Q: What does PBEsol give for a neutral Cs monovacancy (V_{Cs}) in CsBrF4 (caesium tetrafluorobromate) (Immm, No. 71) (supercell of 24 atoms)?
A: The average outward breathing displacement of the defect's nearest neighbours is 0.111 Å and the maximum host-atom displacement is 0.228 Å.

Q: What does PBEsol give for ScNi4N5 (P4/mmm)?
A: The density is 4.286 g/cm^3, the average nearest-neighbour interatomic distance is 1.780 Å, the lattice parameter a is 6.564 Å, the c lattice constant is 3.145 Å and the average distance from Ni to its 3 nearest neighbors is 1.762 Å.

Q: What does r2SCAN give for Pt4NiPdSi3 (Pm, No. 6) (remark: doubtful: it includes the strain energy of another functional's geometry)?
A: The Pt4Pd2Si3–Pt4Ni2Si3 mixing energy (Amm2 endmembers as reference) is -7.963 meV/atom.

Task: estimate the PBEsol result for a (100) slab of ZrSiSe (zirconium silicon selenide) (P4/nmm, No. 129) (9.0 Å slab).
Answer: surface formation energy 1.8 J/m^2

Task: estimate the HSE06@PBE result for Sb2SeTe2 (Pm) (remark: doubtful: the gap is so narrow that the bands may be crossed or inverted).
Answer: calculated bandgap 0.1 eV
In the lab, Sb2SeTe2 (R-3m) shows a band gap of 0.34 eV (296 K, optical transmission).

Task: estimate the PBEsol result for a (101) film of TiSb2 (about 11 Å thick, with Al for the outermost Sb).
Answer: mean density of states in a window of roughly ±0.2 eV centred on EF 0.581 states/eV per atom

Task: estimate the optB86b-vdW result for a two-dimensional (2D) nanosheet of TiSnS2Se2 (P2/m, No. 10) (1L nanosheet).
Answer: vacuum work function 6.0 eV

Task: estimate the LDA result for Ag on the Sn site (Ag_{Sn}) in a sheet of ordered Ge0.5Sn0.5I2 (doped with 16.7% silver).
Answer: vacuum work function 5.8 eV

Q: What does r2SCAN+rVV10 give for the (11-20) Pd2BiSb surface (P-6m2, No. 187) (4.2 Å slab)?
A: The mean density of states in a window of roughly ±0.2 eV centred on EF is 0.549 states/eV per atom.

Q: What does PW91 give for the (100) TaWSi4 surface (C2/m, No. 12) (16.0 Å slab)?
A: The vacuum work function is 4.2 eV.

Q: What does PBE give for the (100) RhCuAl4 surface (I422, No. 97) (9.0 Å slab)?
A: The mean density of states in a window of roughly ±0.2 eV centred on EF is 0.397 states/eV per atom.

Q: What does vdW-DF-C09 give for Hf3N4 (trihafnium tetranitride) (Fd-3m, No. 227)?
A: The hole effective mass (harmonic mean over directions) is 0.624 m₀.

Task: estimate the PBE result for a neutral O monovacancy (V_{O}) (next to 1 W) in ordered W0.5Mo0.5O3 (P4cc, No. 103) (supercell of 32 atoms) (remark: doubtful: the moment doesn't fit the electron count, so bands are partly filled on this k-mesh).
Answer: calculated maximum gap around the Fermi energy 0.599 eV and calculated E_LUMO − E_HOMO 0.000 eV

Q: What does PBE give for Y3Ag2 (P4/mbm, No. 127)?
A: The softest optical mode frequency at q = 0 (negative if unstable) is 43.91 cm⁻¹.

Task: estimate the r2SCAN0 result for the (11-20) Pb4S2SeTe surface (R3m, No. 160) (6.6 Å slab).
Answer: calculated Eg (direct) 2.079 eV

Task: estimate the r2SCAN result for Hf2Ti2NbC5 (Imm2, No. 44).
Answer: E_form -1.0 eV per atom